We ran DFT-r2SCAN on PrMg8Pt (No. 83) and found that its calculated density is 3.93 g/cc, its energy above the lowest-energy combination of other phases is 129 meV atom⁻¹ and its density of states at the Fermi level is 0.63 per eV per atom.
We ran DFT-r2SCAN on VMnFeAl (No. 216) and found that its calculated density is 5.88 g/cc, its energy above the lowest-energy combination of other phases is 60 meV atom⁻¹, its atomization energy per atom is 4.29 eV per atom and its density of states at the Fermi level is 0.79 per eV per atom.
We ran DFT-r2SCAN on Li8SnSi (R3m) and found that its calculated density is 1.99 g/cc, its energy above the lowest-energy combination of other phases is 38 meV atom⁻¹, its atomization energy per atom is 2.34 eV per atom and its density of states at the Fermi level is 0.18 per eV per atom.
When CoFeAsO5 (No. 15) is calculated with a learned potential, which relaxed it where DFT didn't, the volume after relaxation with a machine-learning potential only is 11.65 Å³/atom, the formation energy (MLIP relaxation, no DFT) is -1.550 eV per atom and the MLIP E_hull (MLIP-relaxed structure) is 23 meV atom⁻¹.
When BiCuF6 (No. 166) is calculated with DFT-r2SCAN, the magnetization M is 0.00 μB/atom.
We ran r2SCANh on Lu3Ta2O9(OH) (No. 9) and found that its computed E_gap is 4.80 eV.
When YCo4Ni (No. 191) is calculated with DFT-PBE, the magnetization M is 1.00 μB/atom.
When CsLi4GaO4 (C2221) is calculated with DFT-PBE, the V/N is 12.8 Å³/atom.
We ran DFT-r2SCAN on Ba2GaSi3 (No. 155) and found that its enthalpy of formation is -0.45 eV per atom.
When Bi2OCl2F2 (No. 12) is calculated with r2SCAN+rVV10, the calculated density is 6.62 g/cc and the atomization energy per atom is 3.60 eV per atom.
When Ti5Sn (No. 189) is calculated with DFT-r2SCAN, the largest atom-resolved magnetic moment is 0.39 μB, the saturation magnetization is 0.05 T and the abs(P(E_F)) is 17 %.
We ran DFT-r2SCAN on Ti3Fe2RuGe3 (No. 38) and found that its largest atom-resolved magnetic moment is 2.23 μB, its saturation magnetization is 0.00 T, its abs(P(E_F)) is 0.0 % and its energy change from FM to the most stable non-FM ordering is -56.1 meV per magnetic atom.
We ran DFT-PBE on Zr2Ir5AlB2 (No. 127) and found that its calculated density is 14.25 g/cc, its energy above the lowest-energy combination of other phases is 55 meV atom⁻¹, its atomization energy per atom is 7.33 eV per atom and its density of states at the Fermi level is 0.32 per eV per atom.
When Ba4P2Te (No. 166) is calculated with r2SCAN+rVV10, the magnetization M is 0.00 μB/atom.
When NaLiWO4 (No. 24) is calculated with DFT-HSE06, the computed minimum vertical gap between the valence and conduction bands is 6.44 eV.
When URuSb (No. 189) is calculated with DFT-r2SCAN (remark: the magnetic order is undecided), the magnetization M is 0.75 μB/atom.
When Ba2CdAs2 (No. 36) is calculated with DFT-PBE, the magnetization M is 0.00 μB/atom.
When ordered Cs0.5Li0.5NbO3 (No. 147) is calculated with r2SCAN+rVV10, the magnetization M is 0.00 μB/atom.
Experimentally, TaTe2Br6 (P-1) has a volume of 32.77 Å³/atom (diffraction). We ran r2SCAN+rVV10 on TaTe2Br6 (No. 2) and found that its V/N is 33.7 Å³/atom.
Measurements on CaLa2S4 (Th3P4 type, I-43d) find a band gap of 2.7 eV (powder). We ran DFT-HSE06 on CaLa2S4 (No. 122) and found that its computed E_gap is 3.01 eV.
When monoclinic K3YF6 is calculated with DFT-r2SCAN, the V/N is 18.5 Å³/atom.
We ran r2SCAN+U on MnSbO2F (No. 9) and found that its enthalpy of formation is -2.00 eV per atom.
When tetragonal spinel MnV2O4 (No. 88) (pair: Mn V) is calculated with a learned potential, the ML-potential energy change for the most favourable interchange of two atoms (ML-relaxed cells, not DFT-relaxed) is 0.98 eV and the ΔE of the lowest-energy other atomic arrangement vs. the reference crystal by machine-learning force field (minimal cells, or any cell if clearly more stable than the reference, MLFF-relaxed and not DFT-relaxed) is 74 meV atom⁻¹.
When Pb7As6O21Cl2 (No. 176) is calculated with r2SCAN+rVV10, the computed E_gap is 3.16 eV.